First-principles data

formula, space group, system, functional, theoretical E_gap [eV], experiment
hexagonal InAgZn intermetallic, P-6m2, -, HSE06 hybrid DFT, 0.0, -
hexagonal niobium cobalt aluminum germanide Nb3CoAl3Ge2, P-62m, -, SG4, 0.0, -
monoclinic Rb2ZrClI3Br2, Cm, under uniaxial strain of +3% in the [001] direction, HISS, 3.3, -
α-tin monoxide, -, under uniaxial strain of -2% in the [110] direction, HSE06+D3(BJ), 0.0, unstrained SnO (P4/nmm): band gap = 0.7 eV
trigonal calcium magnesium rhodium germanide CaMgRh2Ge2, P-3m1, -, HSE06 hybrid DFT, 0.0, -
tetragonal Ba3Zn intermetallic, P4/mmm, -, HSE06 hybrid DFT, 0.0, -
orthorhombic LaZr3 intermetallic, Cmmm, -, HSE06 hybrid DFT, 0.0, -
AlBN2, Pmc21, -, HSE06 hybrid DFT, 5.5, -
rhombohedral lithium lanthanum sulfide LiLaS2, R-3m, -, PBE0-1/3, 4.3, -
BaSiO3, R-3m, -3% uniaxial strain along [1-100], r2SCAN+D4, 4.6, -
rhombohedral scandium aluminum nitride ScAlN2, R-3m, under biaxial strain of +2% in the (0001) plane, HSE06 hybrid DFT, 1.6, -
tetragonal Hf2NbAl intermetallic, P4/mmm, at the lattice parameters of Hf2ZrAl, rev-vdW-DF2, 0.0, -
rhombohedral tantalum molybdenum nitride Ta2MoN3, R32, "+2% strain along [0001], no Poisson relaxation", HISS, 0.0, -
Cu2CdGeSe2S2, P1, -, evGW0@PBEsol, 0.7, -
rhombohedral Cd5STe4, R3m, -, MN12-SX, 1.0, -
cubic Al4As3Bi, P-43m, -, QSGW, 1.2, -